Simulation summary

Au3In2Sn (space group R32)
functional: r²SCAN
density of states within about 0.2 eV of the Fermi level: 0.376 states/eV per atom
Drude plasma energy (mean over directions): 7.334 eV
Drude plasma energy (in the basal plane): 6.825 eV
Drude plasma energy (along c): 8.258 eV
resistivity times mean free path, ρλ (mean over directions): 10.49 10⁻¹⁶ Ω m²
resistivity times mean free path, ρλ (in the basal plane): 12.01 10⁻¹⁶ Ω m²

Al3CoPd2 (space group P-3m1, #164)
functional: LDA
density of states within about 0.4 eV of the Fermi level: 0.532 states/eV per atom
energy of mixing from PdAl and CoAl in the Pm-3m structure: 70.65 meV/atom

Co2Si2W (space group Fmmm, #69)
functional: mBEEF
density of states within about 0.4 eV of the Fermi level: 0.619 states/eV per atom

CoMn3Ni4 (space group P4/mmm), +1.6% uniaxial strain along [110]
functional: PBEsol+DMFT
remark: not the ground state
largest lasting moment of a d shell in the paramagnet: 2.384 μB
largest instantaneous moment of a d shell: 2.915 μB

Y10PN (space group P2/m), +2% biaxial strain in the (001) plane
functional: r²SCAN
lattice constant a: 6.537 Å
lattice constant b: 3.715 Å
lattice constant c: 15.09 Å
density: 4.281 g/cm³
mean distance to the nearest neighbour: 3.053 Å
shortest distance from Y to its first shell of neighbours: 2.461 Å

ecandrewsite (O3TiZn), +2.4% biaxial strain in the (0001) plane, other dimensions held
functional: r²SCAN
energy relative to the unstrained cell: 18.37 meV/atom
mean in-plane stress, positive in tension: 11.30 GPa

Al2In2NP3 (space group Pmm2, #25), -1.5% uniaxial strain along [010]
functional: HSE06
longest distance from P to its first shell of neighbours: 2.516 Å
mean transverse strain: 0.408 %

STe5Zn6 (space group Cm, #8), +2% biaxial strain in the (001) plane
functional: PBEsol+D3
calculated band gap: 0.42 eV

B2 AuMg (space group Pm-3m)
functional: GGA-PBEsol
volume: 17.3 Å³ per atom
expt.: volume = 17.48 Å³/atom (diffraction)

Ga2Al3As4P (space group R3m)
functional: EV93
calculated smallest direct gap: 1.696 eV

hexagonal GeMn3
functional: LDA (VWN)
density of states within about 0.2 eV of the Fermi level: 1.633 states/eV per atom
spin polarisation near the Fermi level: -19.23 %
largest spin moment on one atom: 2.257 μB
expt.: ordered moment = 2.2 μB (hexagonal, breathing kagome, for Mn, 10 K, polarized neutron diffraction)

Pb3SeTe3Zn (space group Pm, #6)
functional: r²SCAN
mean electron effective mass: 0.29 electron masses

LaRuSc (space group P4/nmm, #129)
functional: GGA-PBEsol
volume: 22.5 Å³ per atom

BeSe4Zn3 (space group Pm, #6), +0.8% biaxial strain in the (010) plane
functional: r²SCAN
energy relative to the unstrained cell: 1.133 meV/atom
mean in-plane stress, positive in tension: 1.059 GPa

Be2BiPb2Sb3 (space group C2, #5)
functional: r²SCAN
mean distance from the Pb site to its 4 nearest neighbours: 2.944 Å

B4GaN4P (space group R3m, #160)
functional: GGA-PBEsol
lowest optical phonon at the zone centre (negative if imaginary): 132.4 cm⁻¹

CuGaIr2 (space group Fm-3m, #225)
functional: GGA-PBEsol
formation energy: -0.12 eV per atom

B2Mn2Pt (space group Cmmm, #65)
functional: HSE06
lowest optical phonon at the zone centre (negative if imaginary): 155.5 cm⁻¹

Ba3O9TiZr2 (space group P-3m1, #164)
functional: GGA-PBEsol
lowest optical phonon at the zone centre (negative if imaginary): 82.43 cm⁻¹
mean electronic relative permittivity: 5.414
mean lattice thermal conductivity at 300 K: 4.942 W/(m K)
lattice thermal conductivity across the c axis at 300 K: 4.907 W/(m K)
lattice thermal conductivity along the c axis at 300 K: 5.013 W/(m K)
mean lattice thermal conductivity at 300 K with a single isotope of each element: 4.961 W/(m K)

CdZn3Se2Te2 (space group Cm)
functional: Stillinger-Weber (force field)
remark: without LO-TO splitting
highest zone-center phonon frequency: 305 cm⁻¹

AgLaMo2O8 (space group I-4, #82), -1.5% biaxial strain in the (001) plane
functional: GGA-PBEsol
static dielectric constant: 13.9

InScTe2 (space group P63/mmc, #194)
functional: HSE06
volume: 30.9 Å³ per atom

CNH6F (space group R3m, #160), +1.5% biaxial strain in the (0001) plane
functional: rVV10
remark: without LO-TO splitting
highest zone-center phonon frequency: 3049 cm⁻¹

ordered Cd0.25Zn0.75Te (space group P-4m2, #115)
functional: HSE06
density: 5.570 g/cm³
mean distance to the nearest neighbour: 2.689 Å
lattice constant a: 4.411 Å
lattice constant c: 12.55 Å
mean distance from the Te site to its 4 nearest neighbours: 2.708 Å